Calculations on BaAgSi (P213) with PBEsol yield a lowest optical-branch frequency at the BZ center (negative for an imaginary mode) of 60.59 cm⁻¹.
Calculations on orthorhombic intermetallic NiTi (No. 62) with SevenNet-l3i5 (machine-learned potential) yield an atomic volume of 13.7 Å^3/atom. Measurements on NiTi (P21/m) find a volume of 13.64 Å³/atom (diffraction).
Calculations on a (112̄0)-oriented hexagonal intermetallic LaPtPdIn surface (No. 187) (11.5 Å thick film) with r2SCAN+SOC yield a work function Φ of 3.56 eV.
Calculations on a (010)-oriented film of intermetallic Fe₅Ni (roughly 15 Å in thickness, corresponding to a {110} face of the cubic parent) with HSE06 (remark: not the ground state; doubtful: the result may owe much to the strain of another method's geometry) yield a work function Φ of 3.75 eV.
Calculations on the (110) surface of Ta5Rh4Pt (P4/mmm) (6.0 Å film) with HSE06 yield a work function Φ of 4.46 eV.
With LDA, we obtain for Cdᵢ⁰ in orthorhombic Cd₅ZnSTe₅ (No. 25) (pure-element reservoirs, 24-atom supercell) (remark: doubtful: it includes the strain energy of another functional's geometry) an E_form of 1.45 eV.
With r2SCAN+rVV10, we obtain for monoclinic Mo₂SeTe₃ (No. 12) an avg. interlayer spacing of 7.004 Å.
Calculations on Zn_Cd⁰ in triclinic cadmium zinc telluride CdZn₃Te₄ (No. 1) (pure-element reservoirs, 32-atom supercell) with r2SCAN+SOC (remark: doubtful: it includes the strain energy of another functional's geometry) yield an E_form of -0.05 eV.